Computed values

With DFT-LDA, we obtain for orthorhombic AuAg2In3 (Amm2) (+2% uniaxial strain along [100]) a DOS near EF (about ±0.2 eV) of 0.293 states/eV per atom, an energy difference ΔE with respect to the unstrained lattice of 2.037 meV/atom and an applied uniaxial stress (σ > 0 for tension) of 1.698 GPa.
With GGA-PBE, we obtain for PtTe (Fm-3m) a DOS near EF (about ±0.2 eV) of 0.519 states/eV per atom and a Fermi-surface average of vF of 11.37 10⁵ m/s.
Calculations on trigonal Cu2ZrP2 (P-3m1) (+1.6% biaxial strain in the (0001) plane, other dimensions held) with DFT-LDA yield a DOS near EF (about ±0.2 eV) of 0.136 states/eV per atom, an energy difference ΔE with respect to the unstrained lattice of 8.135 meV/atom and a ⟨σ∥⟩ (tension positive) of 5.334 GPa.
With r2SCAN+D3(BJ), we obtain for monoclinic AlNbAs2Cl2 (P2/m) (on the lattice of AlNbAs2Br2) a DOS near EF (about ±0.2 eV) of 0.437 states/eV per atom.
Calculations on hexagonal Zr3Cu4Pb2 (P-62m) with GGA-PBE yield a DOS near EF (about ±0.2 eV) of 0.439 states/eV per atom.
With r2SCAN meta-GGA, we obtain for monoclinic ordered Ga0.4Al0.6 (C2/m) (-3.6% biaxial strain in the (001) plane) a DOS near EF (about ±0.2 eV) of 0.388 states/eV per atom.
With GGA-PBEsol, we obtain for hexagonal La2AlAs3 (P-6m2) (at 0.5 GPa) a DOS near EF (about ±0.2 eV) of 0.510 states/eV per atom.
With optB88-vdW, we obtain for cubic zirconium nitride a DOS near EF (about ±0.2 eV) of 0.336 states/eV per atom, a Fermi-surface average of vF of 10.20 10⁵ m/s, a Voigt–Reuss–Hill shear modulus of 145.6 GPa, a modulus of elasticity (Hill average) of 366.7 GPa, an elastic stiffness c11 of 531.5 GPa and an elastic stiffness c12 of 114.8 GPa. Measurements on ZrN (Fm-3m) find a shear modulus of 153 GPa (rock salt, average shear modulus), a Young's modulus of 510 GPa (fcc), a C11 of 471 GPa (295 K, neutron scattering) and a C12 of 88 GPa (295 K, neutron scattering).
Calculations on CdS (Fm-3m) (on the lattice of MnS) with GGA-PBEsol (remark: doubtful) yield a DOS near EF (about ±0.2 eV) of 0.061 states/eV per atom.
Calculations on bcc nickel with GGA-PBE yield a DOS near EF (about ±0.2 eV) of 1.583 states/eV per atom, a Fermi-surface average of vF of 2.783 10⁵ m/s, a spin polarization ratio near the Fermi energy of -62.72 % and a maximum site-projected spin moment of 0.585 μ_B. In the lab, Ni (Fm-3m) shows an ordered moment of 0.6 μB (for Ni, reduced to saturation at 0 K).
With GGA-PBEsol, we obtain for monoclinic Mn2CoNi (P2/m) a DOS near EF (about ±0.2 eV) of 1.613 states/eV per atom and a Fermi-surface average of vF of 2.531 10⁵ m/s.
With GGA-PBEsol, we obtain for trigonal NiAl2 (P-3m1) a DOS near EF (about ±0.2 eV) of 0.421 states/eV per atom.
Calculations on ThCr2Si2-type Co2TlS2 (I4/mmm) with vdW-DF-cx yield a DOS near EF (about ±0.2 eV) of 0.716 states/eV per atom, a spin polarization ratio near the Fermi energy of 19.70 % and a maximum site-projected spin moment of 0.732 μ_B. Experiment gives it an ordered moment of 0.82 μB (for Co, saturated moment per Co).
Calculations on orthorhombic VOS (Pmn2_1) with RPBE yield a DOS near EF (about ±0.2 eV) of 0.461 states/eV per atom, a spin polarization ratio near the Fermi energy of 46.57 % and a maximum site-projected spin moment of 0.910 μ_B.
With DFT-LDA, we obtain for hexagonal TiReSe4 (P-6m2) a DOS near EF (about ±0.2 eV) of 0.713 states/eV per atom.
With GGA-PBE, we obtain for tetragonal Au2CuIn (P4/mmm) (+1% biaxial strain in the (001) plane) a DOS near EF (about ±0.2 eV) of 0.297 states/eV per atom, a Fermi-surface average of vF of 11.38 10⁵ m/s, an energy difference ΔE with respect to the unstrained lattice of 0.418 meV/atom and a ⟨σ∥⟩ (tension positive) of 0.310 GPa.
Calculations on cubic VNiSi (F-43m) with GGA-PBE yield a DOS near EF (about ±0.2 eV) of 1.339 states/eV per atom, a Fermi-surface average of vF of 1.332 10⁵ m/s, a spin polarization ratio near the Fermi energy of 83.58 % and a maximum site-projected spin moment of 0.743 μ_B.
With optB88-vdW, we obtain for hexagonal NbWTe4 (P-6m2) (-2% biaxial strain in the (0001) plane) a DOS near EF (about ±0.2 eV) of 0.653 states/eV per atom.
Calculations on 1T-TaSe2 (P-3m1) (-4.5% biaxial strain in the (0001) plane, other dimensions held) with DFT-LDA yield a DOS near EF (about ±0.2 eV) of 0.441 states/eV per atom, a Fermi-surface average of vF of 6.717 10⁵ m/s, an energy difference ΔE with respect to the unstrained lattice of 55.61 meV/atom and a ⟨σ∥⟩ (tension positive) of -10.90 GPa.
With SCAN, we obtain for hexagonal ordered Si0.5Ge0.5 (P6_3/mmc) (remark: doubtful) a DOS near EF (about ±0.2 eV) of 0.326 states/eV per atom.
With GGA-PBEsol, we obtain for HfZrSe4 (Cmmm) (on the lattice of HfVSe4) a DOS near EF (about ±0.2 eV) of 0.108 states/eV per atom.
With GGA-PBE, we obtain for tetragonal AgCuAl2 (P4mm) (+3% uniaxial strain along [100]) a DOS near EF (about ±0.2 eV) of 0.365 states/eV per atom.
With r2SCAN meta-GGA, we obtain for L10 NiFe (P4/mmm) (+5.4% shear strain between [110] and [001]) a DOS near EF (about ±0.2 eV) of 0.591 states/eV per atom, a Fermi-surface average of vF of 5.218 10⁵ m/s, a spin polarization ratio near the Fermi energy of -56.58 %, a maximum site-projected spin moment of 2.905 μ_B, an energy difference ΔE with respect to the unstrained lattice of 11.61 meV/atom and a shear component of the stress tensor of 6.412 GPa. Measurements on unstrained Fe0.5Ni0.5 (alloy, Fm-3m) find an ordered moment of 2.54 μB (single crystal, for Fe, 300 K, disordered, neutron scattering).
Calculations on B2NSb (R3m) with GGA-PBEsol yield a DOS near EF (about ±0.2 eV) of 0.214 states/eV per atom and a Fermi-surface average of vF of 4.812 10⁵ m/s.
With LAK, we obtain for cubic Ag3Al (Fm-3m) a DOS near EF (about ±0.2 eV) of 0.275 states/eV per atom and a Fermi-surface average of vF of 13.14 10⁵ m/s.
With PBE+D3(BJ), we obtain for trigonal SbNbAs2Cl2 (P3m1) a DOS near EF (about ±0.2 eV) of 0.697 states/eV per atom.
With GGA-PBEsol, we obtain for cubic RbKRhF6 (F-43m) (+0.75% uniaxial strain along [001]) a DOS near EF (about ±0.2 eV) of 0.801 states/eV per atom, a spin polarization ratio near the Fermi energy of -99.39 % and a maximum site-projected spin moment of 0.685 μ_B.
With optB88-vdW, we obtain for tetragonal dihafnium nitride (P4_2/mnm) (at 16 GPa) a DOS near EF (about ±0.2 eV) of 0.423 states/eV per atom.
With GGA-PBE, we obtain for monoclinic ordered PdGe0.5Si0.5 (P2_1) (+3% biaxial strain in the (100) plane, other dimensions held) a DOS near EF (about ±0.2 eV) of 0.295 states/eV per atom.
Calculations on a 2D sheet of MoReTe4 with GGA-PBE yield a DOS near EF (about ±0.2 eV) of 0.357 states/eV per atom.
With GGA-PBEsol, we obtain for orthorhombic TiMo2CrB4 (Amm2) a DOS near EF (about ±0.2 eV) of 0.569 states/eV per atom, a maximum site-projected spin moment of 0.001 μ_B and a spin polarization ratio near the Fermi energy of 8.50 %.
Calculations on B2 ZrRu (Pm-3m) with r2SCAN meta-GGA yield a DOS near EF (about ±0.2 eV) of 0.251 states/eV per atom, a Fermi-surface average of vF of 6.772 10⁵ m/s, an intraband plasma frequency ωp (isotropic average) of 4.726 eV and a mean ρ0 × λ over crystal directions of 17.78 10⁻¹⁶ Ω m².